Relaxed structures from a DFT study of Rh on Al's site in AlF3 (R-3c)

They can include metastable forms and reference structures, such as a clean host or a free molecule. Learned potentials proposed many of the starting structures, and made any amorphous part.

A periodic cell (Al15F48Rh), relaxed in HSE06:
64
Lattice="-4.884 -8.4593 0 -9.768 0 0 -4.884 -2.8198 -8.323" pbc="T T T"
F -14.259 -9.886 -7.276
F -16.065 -8.093 -7.277
F -11.156 -8.142 -7.32
F -13.61 -7.426 -7.28
F -8.734 -7.359 -7.255
F -11.756 -5.683 -7.252
F -6.903 -5.61 -7.319
F -8.792 -3.903 -7.253
F -11.222 -3.193 -7.322
F -9.165 -9.808 -7.211
F -13.659 -4.081 -7.212
F -6.455 -3.054 -7.212
Al -14.643 -8.467 -6.245
Al -9.754 -8.437 -6.224
Al -12.178 -4.257 -6.224
Al -7.347 -4.248 -6.224
F -15.675 -9.505 -5.207
F -10.783 -9.54 -5.235
F -13.226 -8.842 -5.21
F -15.026 -7.052 -5.211
F -10.215 -7.04 -5.205
F -8.324 -5.345 -5.203
F -10.738 -4.555 -5.204
F -5.876 -4.589 -5.236
F -12.616 -2.812 -5.238
F -8.349 -8.766 -5.139
F -13.165 -5.307 -5.137
F -7.763 -2.866 -5.138
Al -14.643 -5.647 -4.165
Al -9.759 -5.648 -4.165
Al -12.201 -1.418 -4.165
Al -7.317 -1.418 -4.165
F -11.756 -8.429 -3.192
F -6.354 -5.988 -3.194
F -11.17 -2.529 -3.192
F -6.902 -8.483 -3.093
F -13.643 -6.706 -3.094
F -8.781 -6.74 -3.126
F -11.195 -5.95 -3.128
F -9.304 -4.255 -3.126
F -4.493 -4.243 -3.12
F -6.293 -2.453 -3.121
F -8.735 -1.755 -3.095
F -3.844 -1.789 -3.123
Al -12.172 -7.047 -2.107
Al -7.341 -7.038 -2.106
Al -9.765 -2.858 -2.106
Al -4.875 -2.828 -2.085
F -13.065 -8.24 -1.118
F -10.727 -7.392 -1.078
F -5.859 -7.213 -1.119
F -7.763 -5.612 -1.079
F -10.785 -3.936 -1.076
F -5.909 -3.869 -1.051
F -3.454 -3.202 -1.054
F -10.352 -1.487 -1.119
F -5.259 -1.409 -1.054
F -8.297 -8.102 -1.009
F -12.616 -5.684 -1.011
F -8.363 -3.152 -1.011
Al -12.201 -4.238 -0.004
Al -7.317 -4.238 -0.004
Rh -9.759 -0.008 -0.004
Al -4.875 -0.008 -0.004

A periodic cell (Al15F48Rh, charge -1, net moment 1 μB), relaxed in HSE06 with forces of up to 0.17 eV/Å left:
64
Lattice="-4.884 -8.4593 0 -9.768 0 0 -4.884 -2.8198 -8.323" pbc="T T T"
F -14.261 -9.89 -7.265
F -11.167 -8.168 -7.327
F -16.068 -8.097 -7.273
F -13.608 -7.42 -7.272
F -8.737 -7.324 -7.252
F -6.898 -5.615 -7.321
F -8.81 -3.919 -7.255
F -11.217 -3.215 -7.323
F -9.118 -9.768 -7.178
F -11.659 -5.743 -7.224
F -6.515 -3.031 -7.195
F -13.616 -4.311 -7.119
Al -14.641 -8.465 -6.249
Al -9.746 -8.45 -6.24
Al -12.18 -4.302 -6.216
Al -7.331 -4.23 -6.236
F -5.843 -4.572 -5.259
F -15.672 -9.493 -5.205
F -10.784 -9.547 -5.233
F -13.224 -8.845 -5.217
F -15.01 -7.047 -5.226
F -10.211 -7.044 -5.211
F -8.32 -5.334 -5.209
F -10.721 -4.549 -5.196
F -12.609 -2.814 -5.244
F -8.348 -8.743 -5.106
F -7.778 -2.876 -5.107
F -13.094 -5.347 -5.021
Al -14.643 -5.648 -4.165
Al -9.76 -5.647 -4.165
Al -12.201 -1.418 -4.165
Al -7.317 -1.418 -4.165
F -6.424 -5.947 -3.309
F -11.741 -8.419 -3.224
F -11.171 -2.552 -3.225
F -6.91 -8.481 -3.087
F -13.676 -6.723 -3.072
F -8.797 -6.745 -3.134
F -11.199 -5.961 -3.121
F -9.308 -4.251 -3.119
F -4.509 -4.248 -3.105
F -6.294 -2.45 -3.114
F -3.846 -1.802 -3.126
F -8.735 -1.748 -3.097
Al -12.188 -7.065 -2.094
Al -7.338 -6.993 -2.115
Al -9.773 -2.845 -2.091
Al -4.878 -2.83 -2.082
F -5.903 -6.984 -1.212
F -10.402 -1.528 -1.152
F -13.004 -8.265 -1.135
F -10.709 -7.375 -1.075
F -7.86 -5.551 -1.107
F -10.782 -3.971 -1.078
F -5.911 -3.875 -1.059
F -3.45 -3.198 -1.058
F -5.258 -1.405 -1.065
F -8.302 -8.08 -1.008
F -12.621 -5.679 -1.01
F -8.351 -3.127 -1.004
Al -12.201 -4.237 -0.004
Al -7.317 -4.238 -0.004
Rh -9.759 -0.007 -0.006
Al -4.875 -0.008 -0.004

A periodic cell (Al15F48Rh, charge -2, net moment 2 μB), relaxed in HSE06:
64
Lattice="-4.884 -8.4593 0 -9.768 0 0 -4.884 -2.8198 -8.323" pbc="T T T"
F -14.27 -9.887 -7.253
F -16.076 -8.076 -7.254
F -11.155 -8.141 -7.325
F -13.605 -7.418 -7.257
F -6.905 -5.592 -7.326
F -11.237 -3.188 -7.327
F -8.744 -7.23 -7.234
F -11.656 -5.73 -7.233
F -8.899 -3.96 -7.235
F -8.929 -9.629 -7.112
F -13.641 -4.369 -7.11
F -6.73 -2.919 -7.111
Al -14.649 -8.46 -6.249
Al -9.723 -8.436 -6.233
Al -12.209 -4.279 -6.233
Al -7.365 -4.205 -6.234
F -10.789 -9.556 -5.255
F -5.862 -4.569 -5.256
F -12.644 -2.792 -5.258
F -15.695 -9.475 -5.216
F -13.244 -8.858 -5.22
F -15.004 -7.043 -5.22
F -10.223 -7.031 -5.204
F -8.331 -5.339 -5.205
F -10.742 -4.547 -5.205
F -8.363 -8.677 -5.005
F -13.097 -5.332 -5.002
F -7.835 -2.907 -5.004
Al -14.65 -5.64 -4.163
Al -9.766 -5.64 -4.163
Al -12.208 -1.41 -4.163
Al -7.324 -1.41 -4.162
F -11.697 -8.372 -3.321
F -6.435 -5.948 -3.324
F -11.168 -2.602 -3.321
F -6.887 -8.487 -3.067
F -13.67 -6.71 -3.069
F -8.789 -6.732 -3.121
F -11.2 -5.94 -3.121
F -9.308 -4.248 -3.121
F -4.528 -4.236 -3.105
F -6.288 -2.421 -3.105
F -3.836 -1.804 -3.109
F -8.743 -1.723 -3.07
Al -12.166 -7.075 -2.092
Al -7.323 -7 -2.092
Al -9.809 -2.844 -2.092
Al -4.882 -2.82 -2.077
F -12.801 -8.36 -1.213
F -5.891 -6.907 -1.216
F -10.604 -1.652 -1.213
F -10.632 -7.319 -1.091
F -7.877 -5.548 -1.093
F -10.787 -4.05 -1.091
F -5.926 -3.861 -1.069
F -3.456 -3.204 -1.071
F -5.261 -1.392 -1.072
F -8.293 -8.091 -0.998
F -12.626 -5.687 -0.999
F -8.377 -3.138 -1
Al -12.208 -4.23 -0.001
Al -7.324 -4.23 -0.001
Rh -9.766 -0.001 -0.002
Al -4.881 0 -0.001

A periodic cell (Al15F48Rh, charge +4), relaxed in HSE06:
64
Lattice="-4.884 -8.4593 0 -9.768 0 0 -4.884 -2.8198 -8.323" pbc="T T T"
Rh -4.884 -2.82 -8.321
F -11.091 -8.147 -7.378
F -6.917 -5.547 -7.365
F -11.27 -3.211 -7.355
F -14.315 -9.877 -7.282
F -9.159 -9.925 -7.25
F -16.024 -8.02 -7.291
F -13.562 -7.461 -7.252
F -6.384 -2.974 -7.267
F -8.707 -7.412 -7.217
F -11.808 -5.66 -7.237
F -13.771 -4.033 -7.247
F -8.765 -3.856 -7.23
Al -14.649 -8.461 -6.234
Al -9.801 -8.332 -6.15
Al -12.088 -4.262 -6.155
Al -7.415 -4.318 -6.156
F -10.821 -9.52 -5.293
F -5.885 -4.592 -5.271
F -12.625 -2.803 -5.264
F -15.721 -9.472 -5.223
F -13.259 -8.872 -5.192
F -15.002 -7.038 -5.203
F -10.334 -6.984 -5.195
F -8.321 -5.454 -5.197
F -10.656 -4.479 -5.19
F -8.414 -8.79 -5.132
F -13.169 -5.259 -5.145
F -7.733 -2.883 -5.145
Al -17.092 -9.868 -4.163
Al -14.648 -5.635 -4.162
Al -9.767 -5.641 -4.162
Al -7.325 -1.415 -4.167
F -11.81 -8.398 -3.183
F -6.358 -6.025 -3.177
F -11.115 -2.486 -3.194
F -6.907 -8.476 -3.06
F -8.877 -6.801 -3.132
F -13.656 -6.695 -3.052
F -11.214 -5.83 -3.128
F -9.199 -4.297 -3.13
F -4.527 -4.238 -3.122
F -6.263 -2.398 -3.139
F -3.804 -1.808 -3.096
F -8.717 -1.755 -3.04
Al -12.123 -6.961 -2.168
Al -7.445 -7.018 -2.166
Al -9.726 -2.947 -2.176
Al -4.881 -2.821 -2.09
F -13.154 -8.306 -1.058
F -10.771 -7.429 -1.099
F -5.76 -7.243 -1.073
F -7.724 -5.617 -1.089
F -10.825 -3.865 -1.111
F -5.957 -3.824 -1.068
F -10.37 -1.356 -1.076
F -8.26 -8.069 -0.967
F -12.615 -5.732 -0.961
F -3.498 -3.246 -1.034
F -8.437 -3.133 -0.952
F -5.225 -1.399 -1.049
Al -12.208 -4.228 -0.003
Al -7.321 -4.227 -0.005
Al -4.881 -0.002 -0.001

A periodic cell (Al15F48Rh, charge +4, net moment 4 μB), relaxed in HSE06 with forces of up to 0.37 eV/Å left:
64
Lattice="-4.884 -8.4593 0 -9.768 0 0 -4.884 -2.8198 -8.323" pbc="T T T"
Rh -4.883 -2.821 -8.319
F -11.069 -8.151 -7.387
F -6.916 -5.542 -7.365
F -11.284 -3.218 -7.357
F -9.088 -9.967 -7.276
F -14.318 -9.88 -7.277
F -16.024 -8.026 -7.301
F -13.86 -4.068 -7.285
F -6.368 -2.888 -7.293
F -13.553 -7.465 -7.248
F -8.701 -7.424 -7.2
F -11.808 -5.649 -7.236
F -8.748 -3.857 -7.223
Al -14.646 -8.46 -6.234
Al -9.82 -8.298 -6.125
Al -7.439 -4.355 -6.127
Al -12.04 -4.266 -6.128
F -10.821 -9.519 -5.302
F -5.889 -4.587 -5.283
F -12.621 -2.811 -5.267
F -15.738 -9.464 -5.229
F -13.264 -8.877 -5.177
F -14.999 -7.04 -5.201
F -10.39 -6.956 -5.195
F -8.316 -5.519 -5.19
F -13.16 -5.252 -5.158
F -10.595 -4.443 -5.186
F -8.437 -8.789 -5.13
F -7.73 -2.891 -5.149
Al -14.649 -5.639 -4.162
Al -9.765 -5.639 -4.163
Al -12.209 -1.41 -4.162
Al -7.324 -1.411 -4.162
F -11.802 -8.389 -3.177
F -6.37 -6.027 -3.168
F -11.094 -2.489 -3.195
F -6.91 -8.468 -3.058
F -8.936 -6.836 -3.14
F -11.215 -5.76 -3.136
F -9.142 -4.322 -3.132
F -4.53 -4.239 -3.123
F -6.27 -2.405 -3.147
F -3.796 -1.813 -3.097
F -13.642 -6.694 -3.043
F -8.713 -1.759 -3.022
Al -7.492 -7.013 -2.198
Al -12.092 -6.923 -2.199
Al -9.711 -2.982 -2.201
Al -4.885 -2.818 -2.091
F -10.783 -7.421 -1.103
F -7.722 -5.63 -1.089
F -10.83 -3.856 -1.125
F -5.978 -3.816 -1.077
F -10.443 -1.31 -1.05
F -13.165 -8.393 -1.033
F -8.248 -8.061 -0.969
F -5.668 -7.21 -1.041
F -12.616 -5.737 -0.961
F -3.507 -3.253 -1.025
F -5.215 -1.399 -1.049
F -8.463 -3.128 -0.939
Al -12.208 -4.229 -0.003
Al -7.324 -4.229 -0.002
Al -4.882 -0.001 -0.002

A periodic cell (Al15F48Rh, charge -4), relaxed in HSE06 with forces of up to 0.23 eV/Å left:
64
Lattice="-4.884 -8.4593 0 -9.768 0 0 -4.884 -2.8198 -8.323" pbc="T T T"
Al -9.897 -2.831 -8.275
Al -12.106 -7.09 -8.249
Rh -9.641 -11.122 -7.952
F -10.986 -8.195 -7.436
F -15.787 -7.759 -7.355
F -11.354 -3.293 -7.42
F -8.691 -7.418 -7.308
F -11.846 -5.633 -7.293
F -7.045 -5.547 -7.323
F -14.377 -9.915 -7.199
F -17.301 -9.474 -7.213
F -13.394 -7.632 -7.171
F -14.241 -5.259 -7.191
F -8.889 -3.887 -7.235
F -6.562 -3.037 -7.095
Al -9.207 -9.182 -6.79
Al -13.037 -4.094 -6.685
Al -14.631 -8.436 -6.218
Al -7.418 -4.209 -6.192
F -10.858 -9.659 -5.233
F -15.727 -9.381 -5.191
F -14.995 -7.017 -5.185
F -8.291 -5.36 -5.175
F -5.947 -4.523 -5.151
F -12.662 -2.819 -5.211
F -13.301 -8.861 -5.112
F -8.512 -8.867 -5.119
F -10.296 -6.971 -5.139
F -13.223 -5.134 -5.071
F -10.642 -4.412 -5.144
F -7.895 -2.883 -5.06
Al -9.86 -5.609 -4.245
Al -4.893 -5.599 -4.166
Al -7.29 -1.415 -4.172
Al -2.485 -1.446 -4.215
F -11.15 -2.475 -3.258
F -7.059 -8.472 -3.156
F -11.756 -8.424 -3.159
F -6.397 -5.962 -3.25
F -13.654 -6.679 -3.125
F -8.827 -6.676 -3.087
F -11.24 -5.905 -3.073
F -9.31 -4.242 -3.078
F -6.306 -2.484 -3.093
F -3.862 -1.816 -3.096
F -8.67 -1.745 -3.061
F -4.52 -4.244 -3.048
Al -12.2 -7.014 -2.086
Al -7.398 -7.032 -2.1
Al -9.749 -2.815 -2.084
Al -4.89 -2.808 -2.065
F -5.961 -7.262 -1.268
F -10.857 -3.893 -1.157
F -10.302 -1.49 -1.196
F -13.054 -8.097 -1.077
F -10.727 -7.323 -1.068
F -7.773 -5.597 -1.068
F -12.642 -5.546 -1.113
F -5.309 -1.376 -1.095
F -8.41 -8.081 -0.97
F -5.879 -3.848 -1.044
F -8.318 -3.252 -1.042
F -3.479 -3.123 -1.03
Al -2.424 -4.191 -0.005

A periodic cell (Al15F48Rh, charge +4, net moment 2 μB), relaxed in HSE06 with forces of up to 0.36 eV/Å left:
64
Lattice="-4.884 -8.4593 0 -9.768 0 0 -4.884 -2.8198 -8.323" pbc="T T T"
F -11.071 -8.151 -7.385
F -6.916 -5.543 -7.364
F -11.284 -3.218 -7.357
F -9.095 -9.962 -7.274
F -14.316 -9.88 -7.277
F -16.026 -8.028 -7.299
F -13.556 -7.464 -7.25
F -13.853 -4.065 -7.283
F -6.367 -2.899 -7.294
F -8.702 -7.424 -7.203
F -11.811 -5.649 -7.237
F -8.747 -3.856 -7.224
Al -14.646 -8.461 -6.234
Al -9.82 -8.297 -6.125
Al -7.439 -4.355 -6.127
Al -12.04 -4.267 -6.127
F -10.82 -9.52 -5.302
F -5.888 -4.586 -5.284
F -12.622 -2.81 -5.269
F -15.734 -9.466 -5.227
F -13.262 -8.874 -5.179
F -15 -7.04 -5.202
F -10.386 -6.958 -5.193
F -8.317 -5.515 -5.189
F -13.163 -5.251 -5.159
F -10.598 -4.446 -5.185
F -7.727 -2.889 -5.151
F -8.435 -8.791 -5.133
Al -14.65 -5.64 -4.163
Al -9.766 -5.64 -4.163
Al -12.208 -1.41 -4.163
Al -7.324 -1.41 -4.163
F -11.804 -8.391 -3.174
F -6.369 -6.028 -3.167
F -11.097 -2.488 -3.192
F -6.91 -8.47 -3.057
F -8.934 -6.833 -3.141
F -11.214 -5.765 -3.137
F -9.146 -4.322 -3.133
F -4.532 -4.24 -3.123
F -6.27 -2.405 -3.146
F -3.797 -1.814 -3.098
F -13.644 -6.694 -3.042
F -8.713 -1.76 -3.023
Al -7.491 -7.012 -2.198
Al -12.093 -6.924 -2.198
Al -9.712 -2.982 -2.201
Al -4.885 -2.819 -2.091
F -10.784 -7.423 -1.101
F -7.721 -5.63 -1.089
F -10.829 -3.855 -1.122
F -5.976 -3.815 -1.075
F -10.435 -1.317 -1.051
F -13.163 -8.382 -1.032
F -8.248 -8.062 -0.969
F -5.679 -7.215 -1.043
F -12.616 -5.736 -0.962
F -3.505 -3.251 -1.026
F -5.215 -1.399 -1.049
F -8.461 -3.128 -0.941
Rh -4.88 -8.454 -0.001
Al -12.208 -4.23 -0.001
Al -7.324 -4.23 -0.001
Al -4.882 0 -0.001

A periodic cell (Al15F48Rh, charge +4), relaxed in DD-RSH-CAM with forces of up to 0.38 eV/Å left:
64
Lattice="-4.884 -8.4593 0 -9.768 0 0 -4.884 -2.8198 -8.323" pbc="T T T"
Rh -14.648 -2.822 -8.319
F -11.016 -8.02 -7.4
F -7.068 -5.538 -7.398
F -11.206 -3.334 -7.37
F -14.49 -9.864 -7.294
F -9.275 -9.883 -7.269
F -15.917 -7.84 -7.297
F -13.706 -3.907 -7.287
F -13.471 -7.619 -7.244
F -8.609 -7.512 -7.178
F -11.952 -5.673 -7.215
F -8.716 -3.718 -7.191
F -6.326 -3.09 -7.237
Al -14.655 -8.461 -6.242
Al -9.787 -8.354 -6.173
Al -7.401 -4.301 -6.17
Al -12.078 -4.267 -6.144
F -10.924 -9.409 -5.32
F -5.926 -4.74 -5.31
F -12.492 -2.778 -5.286
F -15.82 -9.312 -5.24
F -13.36 -9.048 -5.198
F -14.811 -7.058 -5.19
F -10.206 -6.998 -5.207
F -8.369 -5.335 -5.196
F -10.71 -4.569 -5.178
F -8.514 -8.912 -5.09
F -13.229 -5.131 -5.13
F -7.578 -2.907 -5.092
Al -17.091 -9.867 -4.164
Al -9.768 -5.641 -4.163
Al -4.882 -5.637 -4.159
Al -7.326 -1.413 -4.162
F -11.96 -8.372 -3.234
F -6.302 -6.152 -3.193
F -11.024 -2.372 -3.233
F -8.826 -6.713 -3.149
F -11.166 -5.947 -3.128
F -9.329 -4.284 -3.119
F -4.717 -4.222 -3.135
F -6.148 -2.2 -3.134
F -3.702 -1.972 -3.078
F -7.038 -8.501 -3.039
F -13.609 -6.549 -3.017
F -8.614 -1.867 -3.01
Al -12.135 -6.977 -2.152
Al -7.459 -7.013 -2.182
Al -9.74 -2.924 -2.158
Al -4.879 -2.826 -2.084
F -10.927 -3.765 -1.151
F -13.211 -8.183 -1.085
F -10.818 -7.573 -1.138
F -7.585 -5.61 -1.11
F -6.057 -3.662 -1.079
F -10.256 -1.4 -1.058
F -8.322 -7.95 -0.956
F -5.823 -7.374 -1.034
F -3.593 -3.409 -1.034
F -5.042 -1.416 -1.031
F -12.466 -5.74 -0.927
F -8.523 -3.264 -0.923
Al -9.762 -8.458 -0.001
Al -7.322 -4.231 -0.006
Al -2.443 -4.231 0

A periodic cell (Al15F48Rh, charge +4, net moment 4 μB), relaxed in DD-RSH-CAM with forces of up to 0.50 eV/Å left:
64
Lattice="-4.884 -8.4593 0 -9.768 0 0 -4.884 -2.8198 -8.323" pbc="T T T"
Al -9.767 -2.821 -8.31
F -14.383 -9.737 -7.406
F -7.086 -5.549 -7.379
F -9.299 -9.854 -7.305
F -11.215 -8.046 -7.261
F -8.727 -7.478 -7.301
F -13.8 -7.078 -7.257
F -11.933 -5.68 -7.292
F -13.693 -3.89 -7.274
F -11.21 -3.259 -7.284
F -15.978 -7.911 -7.187
F -8.716 -3.674 -7.17
F -6.303 -3.103 -7.236
Al -9.78 -8.366 -6.188
Al -12.109 -4.273 -6.152
Al -7.408 -4.301 -6.158
Al -14.721 -8.567 -6.142
F -13.215 -8.951 -5.356
F -5.937 -4.784 -5.297
F -15.61 -9.653 -5.218
F -10.761 -9.458 -5.203
F -8.336 -8.906 -5.226
F -10.151 -7.025 -5.188
F -8.382 -5.326 -5.188
F -13.25 -5.245 -5.229
F -10.749 -4.611 -5.197
F -12.586 -2.84 -5.159
F -14.88 -7.169 -5.085
F -7.551 -2.892 -5.099
Al -16.971 -9.865 -4.263
Al -12.198 -9.862 -4.174
Al -9.768 -5.641 -4.166
Al -4.882 -5.64 -4.149
F -11.97 -8.382 -3.221
F -9.371 -4.256 -3.157
F -4.604 -4.098 -3.244
F -7.035 -8.504 -3.121
F -8.793 -6.683 -3.135
F -6.293 -6.078 -3.097
F -11.146 -5.965 -3.138
F -11.228 -2.404 -3.091
F -8.733 -1.828 -3.124
F -4.032 -1.431 -3.097
F -13.603 -6.502 -3.004
F -6.207 -2.271 -3.028
Al -12.122 -6.975 -2.155
Al -7.447 -7.018 -2.155
Al -9.75 -2.915 -2.168
Al -4.948 -2.926 -1.987
F -3.445 -3.315 -1.194
F -13.231 -8.185 -1.094
F -10.823 -7.613 -1.133
F -5.851 -7.397 -1.058
F -5.842 -4.009 -1.059
F -8.345 -3.259 -1.062
F -8.335 -8.064 -1.044
F -7.688 -5.664 -0.983
F -10.762 -3.805 -1.023
F -10.229 -1.421 -1.038
F -12.433 -5.724 -0.937
F -5.103 -1.526 -0.928
Al -7.204 -4.221 -0.102
Rh -4.884 -8.456 0
Al -12.196 -4.222 -0.011

A periodic cell (Al15F48Rh, charge +2, net moment 2 μB), relaxed in DD-RSH-CAM with forces of up to 0.61 eV/Å left:
64
Lattice="-4.884 -8.4593 0 -9.768 0 0 -4.884 -2.8198 -8.323" pbc="T T T"
F -11.054 -8.064 -7.359
F -7.028 -5.552 -7.36
F -11.216 -3.312 -7.361
F -14.447 -9.883 -7.281
F -9.267 -9.931 -7.287
F -15.983 -7.921 -7.284
F -13.517 -7.572 -7.284
F -13.719 -3.94 -7.252
F -6.342 -3.072 -7.278
F -8.666 -7.506 -7.211
F -11.921 -5.673 -7.212
F -8.718 -3.761 -7.211
Al -14.649 -8.46 -6.242
Al -12.109 -4.263 -6.17
Al -7.405 -4.301 -6.167
Al -9.8 -8.327 -6.148
F -10.862 -9.438 -5.292
F -5.929 -4.693 -5.286
F -12.504 -2.787 -5.284
F -15.779 -9.35 -5.202
F -13.313 -8.991 -5.202
F -14.857 -7.036 -5.206
F -10.228 -6.987 -5.183
F -8.372 -5.348 -5.195
F -10.725 -4.575 -5.185
F -8.469 -8.879 -5.144
F -13.217 -5.152 -5.13
F -7.617 -2.892 -5.13
Al -14.65 -5.64 -4.162
Al -9.766 -5.64 -4.162
Al -12.208 -1.41 -4.163
Al -7.324 -1.41 -4.163
F -11.914 -8.388 -3.195
F -6.315 -6.127 -3.197
F -11.063 -2.4 -3.181
F -8.807 -6.705 -3.14
F -11.159 -5.933 -3.129
F -9.304 -4.294 -3.143
F -4.675 -4.243 -3.12
F -6.218 -2.289 -3.123
F -3.752 -1.929 -3.123
F -7.028 -8.492 -3.042
F -13.602 -6.588 -3.039
F -8.669 -1.842 -3.033
Al -12.127 -6.98 -2.158
Al -7.423 -7.016 -2.156
Al -9.732 -2.953 -2.178
Al -4.882 -2.82 -2.083
F -10.813 -7.519 -1.114
F -5.817 -7.336 -1.075
F -7.613 -5.606 -1.114
F -10.865 -3.772 -1.113
F -13.185 -8.212 -1.047
F -8.315 -7.967 -0.964
F -12.502 -5.728 -0.965
F -6.015 -3.706 -1.042
F -3.548 -3.357 -1.041
F -8.478 -3.215 -0.965
F -5.084 -1.396 -1.045
F -10.265 -1.347 -1.037
Rh -4.881 -8.451 -0.006
Al -12.208 -4.23 -0.001
Al -7.324 -4.23 -0.001
Al -4.881 0 -0.001

A periodic cell (Al15F48Rh, charge +1, net moment 1 μB), relaxed in DD-RSH-CAM with forces of up to 0.27 eV/Å left:
64
Lattice="-4.884 -8.4593 0 -9.768 0 0 -4.884 -2.8198 -8.323" pbc="T T T"
F -14.413 -9.888 -7.282
F -11.075 -8.052 -7.345
F -15.989 -7.958 -7.282
F -13.531 -7.557 -7.284
F -7.021 -5.585 -7.345
F -11.185 -3.308 -7.346
F -9.295 -9.864 -7.24
F -8.663 -7.484 -7.233
F -11.899 -5.681 -7.23
F -13.644 -3.945 -7.24
F -8.718 -3.779 -7.231
F -6.341 -3.138 -7.242
Al -14.643 -8.467 -6.245
Al -9.768 -8.406 -6.201
Al -12.145 -4.261 -6.202
Al -7.366 -4.275 -6.201
F -10.852 -9.442 -5.261
F -5.926 -4.698 -5.263
F -12.497 -2.802 -5.264
F -15.754 -9.378 -5.206
F -13.297 -8.974 -5.209
F -14.875 -7.048 -5.209
F -10.141 -7.027 -5.2
F -8.371 -5.288 -5.198
F -10.763 -4.625 -5.2
F -8.433 -8.881 -5.141
F -13.222 -5.178 -5.139
F -7.621 -2.882 -5.141
Al -14.643 -5.647 -4.165
Al -9.759 -5.647 -4.165
Al -12.202 -1.418 -4.165
Al -7.317 -1.418 -4.165
F -11.897 -8.413 -3.19
F -6.297 -6.117 -3.191
F -11.086 -2.414 -3.19
F -7.022 -8.493 -3.067
F -8.756 -6.67 -3.131
F -13.593 -6.597 -3.068
F -11.147 -6.007 -3.133
F -9.378 -4.267 -3.131
F -4.644 -4.247 -3.122
F -6.221 -2.32 -3.122
F -8.667 -1.853 -3.07
F -3.765 -1.917 -3.124
Al -12.152 -7.019 -2.13
Al -7.375 -7.034 -2.129
Al -9.751 -2.888 -2.129
Al -4.876 -2.828 -2.086
F -13.176 -8.158 -1.09
F -10.8 -7.516 -1.1
F -5.876 -7.353 -1.09
F -7.62 -5.614 -1.101
F -10.856 -3.81 -1.098
F -10.226 -1.43 -1.09
F -8.334 -7.988 -0.984
F -12.498 -5.71 -0.986
F -5.988 -3.738 -1.046
F -3.53 -3.337 -1.048
F -8.444 -3.243 -0.986
F -5.105 -1.407 -1.049
Al -12.202 -4.238 -0.004
Al -7.317 -4.238 -0.004
Rh -9.755 -0.007 -0.004
Al -4.876 -0.008 -0.004

A periodic cell (Al15F48Rh), relaxed in DD-RSH-CAM:
64
Lattice="-4.884 -8.4593 0 -9.768 0 0 -4.884 -2.8198 -8.323" pbc="T T T"
F -14.395 -9.886 -7.278
F -15.997 -7.976 -7.278
F -11.091 -8.045 -7.333
F -13.543 -7.543 -7.282
F -7.02 -5.603 -7.332
F -11.171 -3.298 -7.336
F -9.286 -9.811 -7.2
F -8.667 -7.455 -7.239
F -11.872 -5.694 -7.235
F -13.601 -3.976 -7.201
F -8.744 -3.798 -7.235
F -6.393 -3.158 -7.202
Al -14.643 -8.467 -6.246
Al -9.754 -8.433 -6.22
Al -12.175 -4.259 -6.22
Al -7.35 -4.251 -6.219
F -15.744 -9.386 -5.208
F -10.851 -9.439 -5.244
F -13.294 -8.961 -5.211
F -14.888 -7.051 -5.212
F -10.113 -7.038 -5.204
F -8.376 -5.259 -5.201
F -5.929 -4.699 -5.246
F -10.787 -4.644 -5.203
F -12.494 -2.803 -5.248
F -8.417 -8.863 -5.124
F -13.216 -5.199 -5.122
F -7.644 -2.877 -5.123
Al -14.643 -5.647 -4.165
Al -9.76 -5.648 -4.165
Al -12.201 -1.418 -4.165
Al -7.317 -1.418 -4.165
F -11.875 -8.418 -3.207
F -6.303 -6.096 -3.209
F -11.102 -2.431 -3.207
F -7.024 -8.492 -3.083
F -8.732 -6.652 -3.128
F -13.59 -6.596 -3.085
F -11.143 -6.037 -3.13
F -9.405 -4.257 -3.127
F -4.631 -4.244 -3.118
F -6.225 -2.334 -3.119
F -8.667 -1.856 -3.087
F -3.775 -1.909 -3.123
Al -12.169 -7.045 -2.111
Al -7.344 -7.036 -2.111
Al -9.764 -2.862 -2.111
Al -4.875 -2.828 -2.085
F -13.127 -8.137 -1.128
F -10.775 -7.498 -1.095
F -5.917 -7.318 -1.13
F -7.647 -5.601 -1.097
F -10.852 -3.841 -1.092
F -3.522 -3.319 -1.052
F -10.231 -1.484 -1.131
F -5.124 -1.409 -1.053
F -8.348 -7.997 -0.995
F -12.499 -5.692 -0.998
F -5.976 -3.752 -1.049
F -8.428 -3.249 -0.997
Al -12.201 -4.238 -0.004
Al -7.317 -4.238 -0.004
Rh -9.759 -0.008 -0.004
Al -4.875 -0.008 -0.004
